Computed values

Crystal; Symmetry; Case; Method; Result; experiment
rhombohedral NaAgF6; #148; +2% uniaxial strain along [1-100]; DFT (PBEsol); static dielectric constant 5; -
cubic ScAlRh2; #225; -; MS2; density of states within about 0.2 eV of the Fermi level 0.115 states/eV per atom; -
Sc2SiGeSe6; R3; -; LDA+SOC; hole mass (harmonic mean over directions) 0.416 m_e; -
tetragonal ordered Zn2AsI0.5Br0.5; #82; +0.8% biaxial strain in the (100) plane; DFT (r2SCAN); static dielectric constant 17; -
Sc3PdGa5; P-62m; -; hybrid DFT (HSE06); formation energy -0.8 eV per atom; -
TaTiSi; Fmmm; on the lattice of HfTiSi; DFT (r2SCAN); phonon-limited resistivity at 300 K 43 μΩ cm; -
tetragonal Li2O; #136; +1.5% uniaxial strain along [100], other dimensions held; HSE12s; calculated smallest direct gap 5.388 eV; -
rhombohedral ordered In0.25Al0.75As0.5Sb0.5; #160; +1.5% biaxial strain in the (0001) plane; hybrid DFT (HSE06); "calculated smallest direct gap 1.041 eV; energy relative to the unstrained cell 4.935 meV/atom; mean in-plane stress, positive in tension 1.878 GPa"; -
fluorite CaF2; -; +0.75% uniaxial strain along [110]; CAM-B3LYP; calculated smallest direct gap 12.86 eV; unstrained CaF2 (fluorite, Fm-3m): smallest direct gap 11.7 eV (single crystal, Γ15-Γ1 interband transition, above exciton peak, reflection spectra)
Ba2Bi3; Immm; +2% biaxial strain in the (001) plane; MACE-MPA-0 (machine-learned potential); lowest optical phonon at the zone centre (negative if imaginary) 35.72 cm⁻¹; -
orthorhombic ordered LaRu2Si1.5Ge0.5N; #38; -; PET-OMat-S (machine-learned potential); highest zone-centre vibration of the computed cell 927.9 cm⁻¹; -
Ag4Li2InGa; P4/mmm; -; r²SCAN+SOC; density of states within about 0.2 eV of the Fermi level 0.270 states/eV per atom; -
InGa5Sb6; R3; +2% biaxial strain in the (0001) plane; hybrid DFT (HSE06); calculated band gap 0.3 eV; -
CsCl-type CoGa; -; -; rSCAN; volume 12 Å³ per atom; volume 11.92 Å³/atom (diffraction)
ZrNiCuSi2; I-4m2; +1.2% uniaxial strain along [100]; SevenNet-l3i5 (machine-learned potential); lowest optical phonon at the zone centre (negative if imaginary) 136.5 cm⁻¹; -
rhombohedral ZnLaAg2; #166; -; DFT (PBEsol); lowest optical phonon at the zone centre (negative if imaginary) 33.14 cm⁻¹; -
monoclinic ordered RbHgTe0.5Se0.5; #12; -; DFT (r2SCAN); "density 4.943 g/cm³; mean distance to the nearest neighbour 2.838 Å; lattice constant a 19.48 Å; lattice constant b 6.810 Å; lattice constant c 8.689 Å; β of the conventional cell 114.8 °"; -
rhombohedral TaSe2; #166; -; HSEsol; calculated band gap 0.0 eV; TaSe2 (2H, P63/mmc): band gap 0 eV (a metal, no gap)
trigonal Hf2PtS6; #164; +1% uniaxial strain along [11-20]; rVV10; lowest optical phonon at the zone centre (negative if imaginary) 21.72 cm⁻¹; -
SrPtZn2; R-3m; on the lattice of SrPtAl2; DFT (r2SCAN); "mean distance to the nearest neighbour 2.757 Å; mean distance from the Zn site to its 6 nearest neighbours 2.625 Å"; -
rhombohedral CaZrBi2; #166; -2.4% uniaxial strain along [1-100]; hybrid DFT (HSE06); "density of states within about 0.2 eV of the Fermi level 0.192 states/eV per atom; mean Fermi velocity 6.503 10⁵ m/s; energy relative to the unstrained cell 3.040 meV/atom; uniaxial stress, positive in tension -1.373 GPa"; -
BaBi2Al2O7; R32; +0.75% biaxial strain in the (0001) plane; r²SCAN+rVV10; calculated band gap 3.9 eV; -
ZrTe2; R-3m; -; DFT-LDA; "density of states within about 0.2 eV of the Fermi level 0.329 states/eV per atom; mean Fermi velocity 5.559 10⁵ m/s"; -
rhombohedral KCuCl2; #166; +2% biaxial strain in the (0001) plane; DFT (r2SCAN); "lattice constant a 4.869 Å; lattice constant c 21.14 Å; density 1.991 g/cm³; mean distance to the nearest neighbour 2.357 Å; shortest distance from Cu to its first shell of neighbours 2.091 Å; longest distance from Cu to its first shell of neighbours 2.091 Å"; -